Calculated properties

1. Nb4Re intermetallic (#87): PBEsol volume 17 Å³/atom
2. Ti3Re8Al intermetallic (#156): r2SCAN volume 16 Å³/atom
3. RbPtO6I (#149): SevenNet-0 (machine-learned potential) volume 17 Å³/atom
4. MnAs2Se2 (P-3m1): rev-vdW-DF2 volume 21 Å³/atom
5. Ti6RuTeSe (P-62m): r2SCAN+SOC volume 17 Å³/atom
6. TiCoNi2Ge2 (titanium cobalt nickel germanide) (#99): HISS volume 14 Å³/atom
7. Zr2SnSSe5 (Cm): r2SCAN+D3(BJ) volume 26 Å³/atom
8. Cr3Fe intermetallic (#223): LDA (remark: doubtful) volume 11 Å³/atom
9. MgHgSe2 (magnesium mercury selenide) (#160): PBEsol volume 28 Å³/atom
10. rock-salt TaC, -1.2% biaxial strain in the (111) plane: r2SCAN volume 11 Å³/atom [measured: unstrained TaC (Fm-3m): volume 11.04 Å³/atom (diffraction)]
11. Ti5Mg2 intermetallic (#12): r2SCAN volume 18 Å³/atom
12. TiNb2AlC2 (titanium niobium aluminum carbide) (#194): MS1 volume 13 Å³/atom
13. SnBr2 (tin bromide) (#62), +3% uniaxial strain along [001]: rev-vdW-DF2 volume 31 Å³/atom
14. L12 FePd3, no spin: vdW-DF-cx volume 14 Å³/atom
15. NbCo3Si4 (niobium cobalt silicide) (#146): PET-OMat-S (machine-learned potential) volume 13 Å³/atom
16. Y6UO12 (R-3): PBEsol+U volume 14 Å³/atom
17. WAu5 (Cmmm): EAM (force field) (remark: doubtful: it relaxed to a cell whose proportions differ from the given one's by over 8%) volume 17 Å³/atom
18. Zn6S2Te3Se (#1), at 1 GPa: MACE-MPA-0+D3(BJ) (machine-learned potential) volume 24 Å³/atom
19. OsGaO4 (osmium gallium oxide) (#14): r2SCAN volume 10 Å³/atom
20. In4AlP4Sb (#44), -3% biaxial strain in the (001) plane: LAK volume 26 Å³/atom
21. TiW2CrN4 (titanium tungsten chromium nitride) (#156), -1.2% biaxial strain in the (0001) plane: r2SCAN volume 9 Å³/atom
22. MgZr6Al (Cmmm), P4/mmm order: PET-OMAD-S (machine-learned potential) volume 21 Å³/atom
23. V2O5 (vanadium oxide) (#51): PET-OMat-S (machine-learned potential) volume 12 Å³/atom [measured: V2O5 (Pmmn): volume 12.80 Å³/atom (292 K, diffraction)]
24. Sr9Cd4Bi9 (Pbam), +1% biaxial strain in the (010) plane: HSE06 volume 36 Å³/atom